Simulation summary

MgScGaO4 (R3m), +3% uniaxial strain along [0001]; DFT-PBE; cell parameter a 3.302 Å; unit cell dimension c 26.06 Å; volumetric mass density 4.108 g/cc; average nearest-neighbor distance 1.998 Å; shortest bond length from Mg to its first coordination sphere 1.986 Å; longest center-to-vertex distance in the Mg coordination polyhedron 2.036 Å
MoCrNi2 (P4/mmm), -1.2% biaxial strain in the (001) plane; DFT-PBE (remark: doubtful); cell parameter a 2.520 Å; unit cell dimension c 7.603 Å; volumetric mass density 9.124 g/cc; average nearest-neighbor distance 2.513 Å; shortest bond length from Mo to its first coordination sphere 2.520 Å; longest center-to-vertex distance in the Mo coordination polyhedron 2.704 Å
Ga2 La1 (P6/mmm), -1.5% equibiaxial strain in (0001); DFT-PBEsol; cell parameter a 4.231 Å; unit cell dimension c 4.417 Å; volumetric mass density 6.749 g/cc; average nearest-neighbor distance 2.726 Å; shortest bond length from La to its first coordination sphere 3.293 Å; longest center-to-vertex distance in the La coordination polyhedron 3.293 Å [observed: unstrained Ga2 La1 (P6/mmm): a = 4.309, c = 4.425 Å (293 K, diffraction)]
Ni1 Ru2 (C2/m); DFT-PBEsol; cell parameter a 9.480 Å; b-axis lattice constant 2.661 Å; unit cell dimension c 6.114 Å; volumetric mass density 11.58 g/cc; average nearest-neighbor distance 2.539 Å; conventional-cell β 104.1 deg
Co1 F4 Na1 (Cmmm), -1% equibiaxial strain in (001); DFT-PBEsol; cell parameter a 6.822 Å; b-axis lattice constant 7.057 Å; unit cell dimension c 3.144 Å; volumetric mass density 3.465 g/cc; average nearest-neighbor distance 1.953 Å; shortest bond length from F to its first coordination sphere 1.822 Å
Mn2PtPd (Pmmm); DFT-PBEsol; cell parameter a 2.756 Å; b-axis lattice constant 3.661 Å; unit cell dimension c 5.516 Å; volumetric mass density 12.28 g/cc; average nearest-neighbor distance 2.672 Å; shortest bond length from Pt to its first coordination sphere 2.669 Å
Mg1 Zn1 (Pm-3m), at 7.5 GPa; DFT-PBEsol; cell parameter a 3.143 Å; volumetric mass density 4.799 g/cc; average nearest-neighbor distance 2.722 Å; shortest bond length from Mg to its first coordination sphere 2.722 Å; longest center-to-vertex distance in the Mg coordination polyhedron 2.722 Å; change in cell volume -10.06 %
Mg2 S3 Se1 Zn2 (P3m1), -0.8% equibiaxial strain in (0001); DFT-PBEsol; cell parameter a 3.912 Å; unit cell dimension c 12.95 Å; volumetric mass density 3.430 g/cc; average nearest-neighbor distance 2.379 Å; shortest bond length from S to its first coordination sphere 2.315 Å; longest center-to-vertex distance in the S coordination polyhedron 2.455 Å
palladium(II) selenide (P4_2/m), -1.5% equibiaxial strain in (001); DFT-PBE; cell parameter a 6.735 Å; unit cell dimension c 7.119 Å; volumetric mass density 7.627 g/cc; average nearest-neighbor distance 2.462 Å; shortest bond length from Pd to its first coordination sphere 2.454 Å; longest center-to-vertex distance in the Pd coordination polyhedron 2.483 Å [observed: unstrained PdSe (B34, PdS type, P42/m): a = 6.727 Å; unstrained PdSe (P42/m): density 7.8 g/cm³]
EuRu2GaAs (I4mm), +0.75% biaxial strain in the (001) plane; DFT-PBE; cell parameter a 4.334 Å; unit cell dimension c 10.09 Å; volumetric mass density 8.740 g/cc; average nearest-neighbor distance 2.615 Å; shortest bond length from Ru to its first coordination sphere 2.425 Å; longest center-to-vertex distance in the Ru coordination polyhedron 2.487 Å
Ca1 O6 Pb1 Sn2 (Pmm2), at 2.5 GPa; DFT-PBE; cell parameter a 4.060 Å; b-axis lattice constant 8.146 Å; unit cell dimension c 4.157 Å; volumetric mass density 7.013 g/cc; average nearest-neighbor distance 2.129 Å; average Sn-site bond length (6 nearest neighbors) 2.061 Å
Ge1 Si3 Ti3 Zr1 (Pm), -1.5% equibiaxial strain in (010); DFT-PBEsol; cell parameter a 5.002 Å; b-axis lattice constant 3.726 Å; unit cell dimension c 6.540 Å; volumetric mass density 5.337 g/cc; average nearest-neighbor distance 2.512 Å; shortest bond length from Si to its first coordination sphere 2.404 Å
Al1 B5 N6 (Amm2), at 3 GPa; PBE+D3(BJ); cell parameter a 6.195 Å; b-axis lattice constant 2.580 Å; unit cell dimension c 13.72 Å; volumetric mass density 2.501 g/cc; average nearest-neighbor distance 1.470 Å; shortest bond length from N to its first coordination sphere 1.373 Å
cubic sodium thiophosphate, +4.5% [111] uniaxial strain; DFT-PBEsol; cell parameter a 6.936 Å; volumetric mass density 2.278 g/cc; average nearest-neighbor distance 2.334 Å; shortest bond length from S to its first coordination sphere 2.058 Å; longest center-to-vertex distance in the S coordination polyhedron 2.077 Å; average transverse strain -1.928 % [observed: unstrained Na3PS4 (I-43m): a = 6.978 Å (powder); unstrained Na3PS4 (cubic, I-43m): density 2.2 g/cm³ (approximate value)]
cubic perovskite cesium tin iodide, -0.8% equibiaxial strain in (111); DFT-PBEsol; cell parameter a 6.147 Å; volumetric mass density 4.522 g/cc; average nearest-neighbor distance 3.323 Å; shortest bond length from Cs to its first coordination sphere 4.320 Å; longest center-to-vertex distance in the Cs coordination polyhedron 4.373 Å; perpendicular strain ε⊥ along the (111) normal 1.044 % [observed: unstrained CsSnI3 (α, cubic perovskite, Pm-3m): a = 6.219 Å (high-temperature phase, stable above 426 K)]
As3 Mo1 Ta1 (C2/m), +0.5% [100] uniaxial strain; DFT-PBE; cell parameter a 13.56 Å; b-axis lattice constant 3.331 Å; unit cell dimension c 9.795 Å; volumetric mass density 9.075 g/cc; average nearest-neighbor distance 2.562 Å; shortest bond length from Mo to its first coordination sphere 2.536 Å
Hf1 O10 Zr4 (I4/m), -1.5% equibiaxial strain in (001); DFT-PBEsol; cell parameter a 7.877 Å; unit cell dimension c 5.089 Å; volumetric mass density 7.399 g/cc; average nearest-neighbor distance 2.166 Å; shortest bond length from O to its first coordination sphere 2.161 Å; longest center-to-vertex distance in the O coordination polyhedron 2.179 Å
N2 Nb1 Ti1 (P4/mmm); DFT-PBEsol; cell parameter a 3.046 Å; unit cell dimension c 4.292 Å; volumetric mass density 7.037 g/cc; average nearest-neighbor distance 2.146 Å
nickel phosphorus trisulfide (C2/m), +1% [100] uniaxial strain; PBE+D3(BJ) (remark: not the ground state); cell parameter a 5.820 Å; b-axis lattice constant 9.946 Å; unit cell dimension c 6.452 Å; volumetric mass density 3.471 g/cc; average nearest-neighbor distance 2.121 Å; shortest bond length from S to its first coordination sphere 2.047 Å [observed: NiPS3 (C2/m): a = 5.81 Å (on the paper's own axes)]
YSc2InN4 (R3m), -2.4% biaxial strain in the (0001) plane; DFT-PBEsol; cell parameter a 3.203 Å; unit cell dimension c 32.05 Å; volumetric mass density 6.116 g/cc; average nearest-neighbor distance 2.260 Å; shortest bond length from In to its first coordination sphere 2.288 Å; longest center-to-vertex distance in the In coordination polyhedron 2.313 Å
K1 O6 Sc1 Ti2 (Amm2), at 10 GPa; DFT-r2SCAN; cell parameter a 7.566 Å; b-axis lattice constant 5.337 Å; unit cell dimension c 5.496 Å; volumetric mass density 4.127 g/cc; average nearest-neighbor distance 1.958 Å
RbSmFeS3 (Cmcm); DFT-PBE; cell parameter a 4.046 Å; b-axis lattice constant 14.97 Å; unit cell dimension c 10.70 Å
beta-pyrochlore CsW2O6; DFT-PBEsol; cell parameter a 10.35 Å; volumetric mass density 7.154 g/cc; average nearest-neighbor distance 2.079 Å; shortest bond length from O to its first coordination sphere 1.931 Å; longest center-to-vertex distance in the O coordination polyhedron 1.931 Å [observed: a = 10.321 Å (single crystal, 250 K, synchrotron single-crystal X-ray diffraction)]
Ge1 Si1 (Pm), +1.6% [010] uniaxial strain; DFT-PBE; cell parameter a 6.511 Å; b-axis lattice constant 4.014 Å; unit cell dimension c 6.820 Å; volumetric mass density 3.752 g/cc; average nearest-neighbor distance 2.415 Å; shortest bond length from Si to its first coordination sphere 2.392 Å